Calculated properties

We ran EAM (force field) on AlNi (space group P4/mmm) and found that its G$_{VRH}$ is 67.58 GPa, its Hill-averaged Young's modulus is 177.9 GPa, its isotropic Poisson ratio (VRH) is 0.316, its longitudinal sound speed in the polycrystalline material is 6.338 km/s, its S-wave velocity of the polycrystalline material is 3.285 km/s and its θ$_D$^el is 487.0 K. In experiments on AlNi (Pm-3m), the shear modulus is 71.5 GPa (polycrystal, 295 K). In experiments on AlNi (B2, Pm-3m), the Young's modulus is 206 GPa. In experiments on AlNi (Pm-3m), the Poisson's ratio is 0.307.
We ran PBEsol on rock-salt CaTe (space group Fm-3m) and found that its G$_{VRH}$ is 25.38 GPa, its Hill-averaged Young's modulus is 63.01 GPa, its second-order elastic constant C$_{11}$ is 94.15 GPa, its second-order elastic constant C$_{12}$ is 13.86 GPa, its second-order elastic constant C$_{44}$ is 18.51 GPa and its isotropic Poisson ratio (VRH) is 0.241.
When PbSi2Ge3 (space group Pmn21) is calculated with PET-OMAD-S (machine-learned potential), the G$_{VRH}$ is 31.11 GPa, the Hill-averaged Young's modulus is 79.49 GPa, the highest phonon frequency at q = 0 for the cell used in the calculation is 440.3 cm-1, the isotropic Poisson ratio (VRH) is 0.278, the longitudinal sound speed in the polycrystalline material is 4.286 km/s and the S-wave velocity of the polycrystalline material is 2.378 km/s.
We ran MACE-MPA-0 (machine-learned potential) on HfGeSi4N8 (space group Pm) and found that its G$_{VRH}$ is 72.11 GPa, its Hill-averaged Young's modulus is 192.3 GPa, its highest phonon frequency at q = 0 for the cell used in the calculation is 956.1 cm-1, its isotropic Poisson ratio (VRH) is 0.333, its longitudinal sound speed in the polycrystalline material is 7.786 km/s and its S-wave velocity of the polycrystalline material is 3.893 km/s.
We ran SevenNet-0 (machine-learned potential) on ordered Sn$_{0.5}$Si$_{0.5}$O$_2$ (space group P2) and found that its G$_{VRH}$ is 15.69 GPa and its Hill-averaged Young's modulus is 38.11 GPa.
We ran MACE-MPA-0 (machine-learned potential) on ordered GaP$_{0.6}$As$_{0.4}$ (space group R3m) and found that its G$_{VRH}$ is 40.20 GPa, its Hill-averaged Young's modulus is 102.5 GPa, its second-order elastic constant C$_{11}$ is 134.9 GPa, its second-order elastic constant C$_{12}$ is 49.44 GPa, its second-order elastic constant C$_{13}$ is 42.14 GPa and its second-order elastic constant C$_{33}$ is 143.7 GPa.
We ran SevenNet-l3i5 (machine-learned potential) on O$_3$S$_2$Sc$_4$Se (space group C2) and found that its G$_{VRH}$ is 32.83 GPa, its Hill-averaged Young's modulus is 88.63 GPa, its highest phonon frequency at q = 0 for the cell used in the calculation is 425.0 cm-1, its Sc$_4$O$_3$S$_3$–Sc$_4$O$_3$Se$_3$ mixing energy (R32 endmembers as reference) is 1.782 meV atom⁻¹, its isotropic Poisson ratio (VRH) is 0.350 and its longitudinal sound speed in the polycrystalline material is 6.178 km/s.
When Ga4Sc3AlP8 (space group Fmm2) is calculated with PET-MAD-S 1.6 (machine-learned potential), the G$_{VRH}$ is 23.09 GPa, the Hill-averaged Young's modulus is 62.87 GPa, the highest phonon frequency at q = 0 for the cell used in the calculation is 420.5 cm-1, the GaAlP$_2$–GaScP$_2$ mixing energy (P$\bar{4}$m2 endmembers as reference) is 15.14 meV atom⁻¹, the isotropic Poisson ratio (VRH) is 0.361 and the longitudinal sound speed in the polycrystalline material is 5.777 km/s.
When ordered Hf$_{0.25}$Zr$_{0.5}$Ti$_{1.25}$N (space group Amm2) is calculated with PET-OMat-S (machine-learned potential), the G$_{VRH}$ is 103.2 GPa, the Hill-averaged Young's modulus is 261.2 GPa, the highest phonon frequency at q = 0 for the cell used in the calculation is 578.5 cm-1 and the Zr$_3$Ti$_5$N$_4$–Hf$_3$Ti$_5$N$_4$ mixing energy (Amm2 endmembers as reference) is 1.753 meV atom⁻¹.
When Ge$_2$O$_6$Ti (space group C2) is calculated with rigid-ion Morse (force field), the G$_{VRH}$ is 19.19 GPa, the Hill-averaged Young's modulus is 25.56 GPa, the highest phonon frequency at q = 0 for the cell used in the calculation is 1036 cm-1, the GeO$_2$–TiO$_2$ mixing energy (P3221 endmembers as reference) is 1.123 meV atom⁻¹, the isotropic Poisson ratio (VRH) is -0.334 and the longitudinal sound speed in the polycrystalline material is 3.184 km/s.
We ran PBE on AsIn$_3$PSb (space group Imm2) and found that its G$_{VRH}$ is 24.01 GPa, its Hill-averaged Young's modulus is 61.48 GPa, its isotropic Poisson ratio (VRH) is 0.280, its Vickers hardness H$_V$ from an empirical formula is 3.625 GPa, its longitudinal sound speed in the polycrystalline material is 3.905 km/s and its S-wave velocity of the polycrystalline material is 2.157 km/s.
We ran PBE on cubic perovskite cesium strontium fluoride and found that its G$_{VRH}$ is 19.36 GPa, its Hill-averaged Young's modulus is 49.78 GPa, its second-order elastic constant C$_{11}$ is 82.90 GPa, its second-order elastic constant C$_{12}$ is 16.69 GPa, its second-order elastic constant C$_{44}$ is 13.30 GPa and its isotropic Poisson ratio (VRH) is 0.286.
We ran PET-OMat-S (machine-learned potential) on Mn3FeCo4B4 (space group Amm2) and found that its G$_{VRH}$ is 126.3 GPa, its Hill-averaged Young's modulus is 314.9 GPa, its highest phonon frequency at q = 0 for the cell used in the calculation is 570.0 cm-1, its FeCoB–MnCoB mixing energy (Fmmm endmembers as reference) is 7.888 meV atom⁻¹, its isotropic Poisson ratio (VRH) is 0.247 and its longitudinal sound speed in the polycrystalline material is 6.920 km/s.
When zinc-blende CdTe (space group F-43m) is calculated with PET-MAD-S 1.6 (machine-learned potential), the G$_{VRH}$ is 8.81 GPa, the Hill-averaged Young's modulus is 24.47 GPa, the second-order elastic constant C$_{11}$ is 42.73 GPa, the second-order elastic constant C$_{12}$ is 33.76 GPa, the second-order elastic constant C$_{44}$ is 13.80 GPa and the isotropic Poisson ratio (VRH) is 0.389. Experimentally, it has a shear modulus of 14.2 GPa, a Young's modulus of 38 GPa (polycrystal, 298 K), a C11 of 53.3 GPa (zinc blende), a C12 of 36.5 GPa (cubic, single crystal, 300 K, ultrasonic or resonance frequency), a C44 of 20.2 GPa (at room temperature, on a single crystal) and a Poisson's ratio of 0.41 (zincblende).
When CdHg$_5$S$_6$ (space group P31m) is calculated with PET-OMat-S (machine-learned potential), the G$_{VRH}$ is 16.15 GPa, the Hill-averaged Young's modulus is 43.78 GPa, the highest phonon frequency at q = 0 for the cell used in the calculation is 268.5 cm-1, the CdS–HgS mixing energy (P63mc endmembers as reference) is 1.548 meV atom⁻¹, the isotropic Poisson ratio (VRH) is 0.355 and the longitudinal sound speed in the polycrystalline material is 3.271 km/s.
We ran PBE+D3(BJ) on CdI$_4$Pb (space group P2/m) and found that its G$_{VRH}$ is 7.51 GPa, its Hill-averaged Young's modulus is 19.38 GPa and its isotropic Poisson ratio (VRH) is 0.290.
We ran SevenNet-0 (machine-learned potential) on Cd$_4$LaNaP$_4$ (space group P2/m) and found that its G$_{VRH}$ is 22.61 GPa and its Hill-averaged Young's modulus is 59.56 GPa.
We ran PBE+D3(BJ) on SnPtS2Se2 (space group Pm) and found that its G$_{VRH}$ is 28.48 GPa, its Hill-averaged Young's modulus is 70.74 GPa and its isotropic Poisson ratio (VRH) is 0.242.
When In2Ga3AlP6 (space group Cm) is calculated with GFN1-xTB (tight binding), the G$_{VRH}$ is 34.52 GPa and the Hill-averaged Young's modulus is 89.16 GPa.
When AsGaNi$_2$ (space group Pmn2$_1$) is calculated with PET-OMat-S (machine-learned potential), the G$_{VRH}$ is 49.85 GPa and the Hill-averaged Young's modulus is 132.5 GPa.
When KLaO$_6$SnZr (space group I4/mmm) is calculated with SevenNet-0 (machine-learned potential), the G$_{VRH}$ is 77.01 GPa, the Hill-averaged Young's modulus is 197.6 GPa and the highest phonon frequency at q = 0 for the cell used in the calculation is 764.3 cm-1.
We ran PET-OMat-S (machine-learned potential) on Pb$_3$SSe$_2$SnTe (space group Pmmm) and found that its G$_{VRH}$ is 21.97 GPa, its Hill-averaged Young's modulus is 56.83 GPa, its highest phonon frequency at q = 0 for the cell used in the calculation is 170.1 cm-1, its isotropic Poisson ratio (VRH) is 0.294, its longitudinal sound speed in the polycrystalline material is 3.207 km/s and its S-wave velocity of the polycrystalline material is 1.733 km/s.
We ran PET-OMAD-S+D3(BJ) (machine-learned potential) on Lu$_2$N$_5$Sc$_3$ (space group Immm) and found that its G$_{VRH}$ is 165.2 GPa and its Hill-averaged Young's modulus is 389.1 GPa.
We ran SevenNet-l3i5 (machine-learned potential) on Mo$_2$W$_5$ (space group I4/mmm) and found that its G$_{VRH}$ is 76.88 GPa, its Hill-averaged Young's modulus is 212.7 GPa, its second-order elastic constant C$_{11}$ is 420.8 GPa, its second-order elastic constant C$_{12}$ is 246.2 GPa, its second-order elastic constant C$_{13}$ is 246.3 GPa and its second-order elastic constant C$_{33}$ is 418.3 GPa.